Computed values

We ran HSE12s on Zn3Be2MgTe6 in #156 and found that its computed VBM–CBM gap is 2.60 eV. We ran PET-OMat-S (machine-learned potential) on SnBa2Te3 in #164 and found that its Hill shear modulus is 17.19 GPa, its isotropic Young's modulus in the Voigt–Reuss–Hill (VRH) scheme is 43.57 GPa, its single-crystal elastic constant C11 is 51.33 GPa, its single-crystal elastic constant C12 is 15.89 GPa, its single-crystal elastic constant C13 is 24.67 GPa and its single-crystal elastic constant C33 is 48.38 GPa. We ran PBEsol on Zn6Sc2Ca in #191 and found that its mean atomic volume is 17.7 Å³ per atom. We ran MACE-MPA-0 (machine-learned potential) on YGeSi in #63 and found that its wavenumber of the lowest-lying optical phonon at the Brillouin zone centre (negative if imaginary) is 59.71 cm^-1. When C6H11NSe5 in #1 (at 8 GPa) is calculated with r2SCAN+D3(BJ)-ATM, the hole effective mass (harmonic mean over directions) is 1.113 mₑ. When Ga3Se3S in R-3m is calculated with SevenNet-0 (machine-learned potential), the formation energy from the elements is -0.46 eV atom⁻¹. We ran SCAN+rVV10 on Sn2InAg4Sb in #25 (remark: doubtful: it includes the strain energy of another functional's geometry) and found that its formation energy from the elements is 0.09 eV atom⁻¹. We ran optB88-vdW on TaPt6Sn in P4/mmm and found that its density of states N(E) averaged over approximately E_F ± 0.2 eV is 0.563 states/eV per atom. We ran PET-MAD-S 1.6 (machine-learned potential) on CsNa4H5 in #166 and found that its wavenumber of the lowest-lying optical phonon at the Brillouin zone centre (negative if imaginary) is 49.23 cm^-1. We ran PBEsol on low-temperature monoclinic barium bismuth oxide in #14 (+1.2% [010]/[100] shear strain) and found that its strain energy is 0.404 meV atom⁻¹ and its shearing stress is 0.642 GPa. We ran LDA on In3Ir4Fe in #123 (-2.4% biaxial strain parallel to (001)) and found that its magnetic moment is 0.46 μ_B/atom. When Ga2SeS in #8 (-3% strain applied along the [100] axis) is calculated with evGW@r2SCAN (remark: doubtful: the step to a band edge, which was taken from another method's bands, may not hold here), the computed VBM–CBM gap is 2.58 eV. When C2H4N2NiS4 in #14 is calculated with HISS, the computed E_g (direct) is 3.808 eV. We ran r²SCAN on HgBe2SSe2 in #36 and found that its hole effective mass (harmonic mean over directions) is 0.444 mₑ. We ran Stillinger-Weber (force field) on HgZn7Se7Te in #156 and found that its Hill shear modulus is 28.65 GPa, its isotropic Young's modulus in the Voigt–Reuss–Hill (VRH) scheme is 75.51 GPa, its single-crystal elastic constant C11 is 124.0 GPa, its single-crystal elastic constant C12 is 56.62 GPa, its single-crystal elastic constant C13 is 42.71 GPa and its single-crystal elastic constant C33 is 97.72 GPa. We ran r²SCAN on SrC2 in P-1 (started as P-1 (form 2)) and found that its computed VBM–CBM gap is 2.15 eV. When Al3GaSc3P7 in #160 is calculated with evGW0@r2SCAN, the computed VBM–CBM gap is 2.39 eV. We ran PET-OMat-S (machine-learned potential) on CaBa3S4 in #123 and found that its Hill shear modulus is 25.64 GPa, its isotropic Young's modulus in the Voigt–Reuss–Hill (VRH) scheme is 64.12 GPa, its single-crystal elastic constant C11 is 75.23 GPa, its single-crystal elastic constant C12 is 35.98 GPa, its single-crystal elastic constant C13 is 17.27 GPa and its single-crystal elastic constant C33 is 94.06 GPa. When GaY2ScN4 in #65 is calculated with HLE16, the computed VBM–CBM gap is 1.10 eV. When LiCs2NF6 in #225 is calculated with PBEsol, the wavenumber of the lowest-lying optical phonon at the Brillouin zone centre (negative if imaginary) is -341.7 cm^-1. We ran PBEsol on CdBa2Se2F2 in #115 and found that its average electron effective mass is 0.29 mₑ. We ran rVV10 on C4H5N3O5 in #2 (at 1 GPa) and found that its computed VBM–CBM gap is 2.35 eV. When AgNiRhW in #99 is calculated with PBEsol, the mass per unit volume is 13.50 g/cm3, the mean nearest-neighbour distance is 2.600 angstrom, the unit cell dimension a is 2.666 angstrom, the cell parameter along the c axis is 7.844 angstrom and the mean distance d_avg of the 12 nearest atoms from the W site is 2.722 angstrom. We ran rVV10 on C30H15IN9 in P1 and found that its mean atomic volume is 11.8 Å³ per atom. When it is measured, the volume is 12.48 Å³/atom (293 K, diffraction).